Calculated properties

At the B3PW91 level, Al2AsGaSb2 in P3m1 shows a calculated VBM–CBM gap of 1.07 eV.
According to DFT (LDA), Ga2InP3 in Imm2 has an average volume per atom of 21.5 Å^3/atom.
At the DFT (LDA) level, ordered Sn0.5Ge0.5S0.25Se0.75 in Pm (+5.4% shear strain between [010] and [001]) shows a calculated VBM–CBM gap of 0.53 eV.
According to DFT (LDA), NbGa3 in I4/mmm has a calculated VBM–CBM gap of 0.00 eV.
At the PBE+D3(BJ) level, ordered AlTe0.5Se0.25S0.25 in P3m1 (+1.6% biaxial strain in the (0001) plane) shows an average volume per atom of 27.1 Å^3/atom.
According to DFT-PBEsol, LaGe2 in I4/mmm has a resistivity–mean free path product in the basal plane of 18.18 10⁻¹⁶ Ω m² and a c-axis resistivity scaling figure of merit (ρ0λ) of 10.92 10⁻¹⁶ Ω m².
At the DFT-PBEsol level, Co7Fe in P-6m2 shows a magnetic moment of 1.66 μ_B/atom.
At the MACE-MPA-0+D3(BJ) (machine-learned potential) level, cuprite-type Ag2O (-0.8% biaxial strain in the (001) plane) shows an average volume per atom of 18.0 Å^3/atom. In experiments on unstrained Ag2O (Pn-3m), the volume is 17.98 Å³/atom (diffraction).
At the DFT-PBEsol level, Co2SnZn in P4/mmm (spins alternating (100) planes) shows an average volume per atom of 13.0 Å^3/atom.
At the PET-MAD-S 1.6 (machine-learned potential) level, ordered Ta0.5Nb0.5Ru in I4/mmm (at 2.5 GPa) (remark: doubtful: it relaxed to a cell whose proportions differ from the given one's by over 8%) shows an average volume per atom of 15.6 Å^3/atom.
At the DFT-PBEsol level, CGe2Si3 in Cm shows a lattice constant a of 12.11 Å, a lattice parameter b of 3.595 Å, a c-axis lattice parameter of 10.35 Å, a crystal density of 3.942 g/cc, a mean nearest-neighbour distance of 2.100 Å and a cell angle beta (conventional cell) of 115.4 °.
According to DFT-PBEsol, S5TaV in Pm has a mean first-shell distance at the S site of 2.378 Å.